Boltzmann equation in the hybrid HSE06 predicts that Sr3GeN3 (space group R-3) has a share of the lattice thermal conductivity that is tunnelling between modes at 300 K by the Boltzmann equation in HSE06 of 5.18 %, a ratio of the best direction's lattice thermal conductivity to the worst's at 300 K by the Boltzmann equation in HSE06 of 1.14, a lattice thermal conductivity in HSE06 at 300 K in the worst direction of 4.29 W/(m K), a mean width of the phonons, as a share of their frequency, at 300 K by the Boltzmann equation in HSE06 of 2.05 % and a mean lattice thermal conductivity at 300 K by the Boltzmann equation in HSE06 of 4.69 W/(m K).
G0W0 from r2SCAN, with spin-orbit coupling where it matters, at 300 K predicts that tetragonal TiZr$_{3}$Ba$_{4}$O$_{12}$ (space group #123) has a density-of-states mass of the electrons by G0W0 of 1.26 mₑ.
r²SCAN predicts that rhombohedral Zr$_{4}$CN$_{3}$ (space group #166) has a width of the hyperbolic range of photon energy of 0.00 eV, a chroma C* of 57, a lightness L* of 85, a redness a* of 6, a yellowness b* of 57 and a least plasma energy over polarisations of 6.04 eV.
r²SCAN gives Heusler InCu$_{2}$Ho (remark: 4f moments left out) a magnetic moment of 0.0 μB/atom.
r²SCAN predicts that orthorhombic Sn$_{5}$Ni$_{3}$Y$_{2}$ (space group #36) has a bulk modulus of 92 GPa.
r2SCAN's harmonic phonons, and in part a learned potential's expansion of a structure that it relaxed and DFT didn't gives MgZn2S3 (space group Cmc21) a zero-point shift of the gap, with r2SCAN's phonons of -171 meV, a shift of the gap at 300 K from the static crystal's, with r2SCAN's phonons of -298 meV and a change of the gap with temperature near 300 K, with r2SCAN's phonons of -0.661 meV/K.
HSE predicts that Sc3MoN4 (space group I-43m) has a calculated band gap of 1.6 eV.
r2SCAN+rVV10 predicts that KSn4S8 (space group C2/m) has a spin polarisation of the current, negative for the minority spin of 0.00 %, a root-mean-square Fermi velocity of 4.94 10⁵ m/s, a lowest plasma frequency of any direction of 0.06 eV, a resistivity times mean free path of 46.6 10⁻¹⁶ Ω m², a resistivity times mean free path, along the best axis of 31.0 10⁻¹⁶ Ω m² and a plasma frequency along a of 2.80 eV.
strained cells' stresses (r2SCAN) predicts that monoclinic MgAg$_{2}$GeS$_{4}$ (space group #7) (temperature: 900, bands: hse06, carriers: electrons, doping: 19) has a longitudinal modulus, as AMSET was given it of 81 GPa.
r²SCAN predicts that tetragonal Zn$_{3}$MgTe$_{4}$ (space group #121) has a density of 5.08 g/cm³, an energy above competing phases of 13 meV/atom and a cohesive energy of 2.58 eV/atom.
r²SCAN gives tetragonal CuMg$_{2}$Sc (space group #139) a formation energy of -0.1 eV/atom.
r²SCAN predicts that tetragonal Rh$_{2}$YSi$_{2}$ (space group #139) has a magnetic moment of 0.0 μB/atom.
first-order quasi-harmonic phonons in HSE06 (with r2SCAN's k-mesh correction) gives alpha-ZnP2 (space group P43212) a volume at 300 K with vibrations by HSE06 of 20.16 Å³ per atom and a share of the positive part of the expansion at 300 K that modes with a negative Grüneisen parameter cancel, by HSE06 of 1 %. Experiment gives it a volume of 19.99 Å³/atom (diffraction).
Boltzmann equation in the hybrid HSE06 gives orthorhombic Gd$_{2}$NaTe$_{3}$ (space group #71) a share of the lattice thermal conductivity that is tunnelling between modes at 300 K by the Boltzmann equation in HSE06 of 2.29 % and a mean width of the phonons, as a share of their frequency, at 300 K by the Boltzmann equation in HSE06 of 3.80 %.
r²SCAN gives monoclinic Pd$_{7}$Fe$_{5}$ (space group #12) a shear modulus of 55 GPa and a Young's modulus of 150 GPa.
r2SCANh predicts that double perovskite LuBa$_{2}$SbO$_{6}$ has a calculated band gap of 5.4 eV.
r²SCAN gives orthorhombic MgBaF$_{4}$ (space group #36) a formation energy of -4.0 eV/atom.
HSE gives NaCuSe2 (space group P21/c) a calculated band gap of 1.0 eV.
HSE gives scheelite-type WBaO$_{4}$ a calculated band gap of 6.4 eV.
DD-r2SCANH with spin-orbit coupling predicts that tetragonal AlInCu$_{2}$Te$_{4}$ (space group #82) has a calculated band gap of 1.3 eV.
r²SCAN gives the (001) surface of PbSeO4 (space group P21/c) a surface energy of 0.3 J/m2.
r²SCAN gives a ($\bar{1}$11)-oriented surface of triclinic HgTeO$_{3}$ (space group #2) a surface energy of 0.3 J/m2.
r²SCAN gives orthorhombic Lu$_{2}$BaO$_{4}$ (space group #62) a volume of 15 Å³/atom.
r2SCAN, without spin-orbit coupling, over all directions gives cubic Sn$_{3}$Zn$_{2}$O$_{8}$ (space group #212) an electron effective mass of 0.26 m_e.
perturbation theory (r2SCAN) predicts that BiRuTe (space group P21/c) has an electronic permittivity, as AMSET was given it of 24.9.
r²SCAN gives tetragonal Ni$_{2}$SrGe$_{2}$ (space group #139) a formation energy of -0.5 eV/atom.
r²SCAN gives orthorhombic NpGdTe$_{4}$ (space group #44) a bulk modulus of 46 GPa.
strained cells' levels (r2SCAN, without spin-orbit coupling) gives orthorhombic GaZn$_{2}$O$_{2}$N (space group #36) a holes' deformation potential of 1.4 eV.
r²SCAN predicts that a (40$\bar{3}$)-oriented surface of monoclinic Al$_{2}$Fe$_{8}$Ge (space group #12) has a surface energy of 2.0 J/m2.
phonons alone in r2SCAN, at 300 K predicts that tetragonal Bi$_{4}$ZnPr$_{2}$ (space group #115) has a mean free path of electrons at 300 K in r2SCAN of 10.5 nm.
r2SCAN, for the best-conducting or the mean polarisation predicts that hexagonal Ti$_{2}$Ge (space group #194) (remark: above a zero of ε1 at 1.68 eV that is too damped to count) has an energy of the lowest plasmon for the best-conducting or the mean polarisation of 18.76 eV.
r²SCAN predicts that Li2PdH2 (space group I4/mmm) has a formation energy of -0.5 eV/atom.